compound & symmetry & case & theory & share of the lattice thermal conductivity that is tunnelling between modes at 300 K by the Boltzmann equation in a learned potential [%] & share of the heat-carrying phonons' scattering that is by four-phonon collisions at 300 K by the Boltzmann equation in a learned potential [%] & free path beyond which half of the heat is carried at 300 K by the Boltzmann equation in a learned potential [nm] & lattice thermal conductivity along a at 300 K by the Boltzmann equation in a learned potential [W/(m K)] & lattice thermal conductivity along b at 300 K by the Boltzmann equation in a learned potential [W/(m K)] & lattice thermal conductivity along c at 300 K by the Boltzmann equation in a learned potential [W/(m K)] & experimental value \\
\hline
CdP$_{2}$ & No. 33 & temperature: 300 & Boltzmann equation in PET-MAD, on a structure that the potential relaxed and DFT didn't & 0.68 & 8.1 & 216.2 & 7.00 & 7.32 & 8.00 & CdP2 (P43212): thermal conductivity = 15 W/(m K) (single crystal, 300 K) \\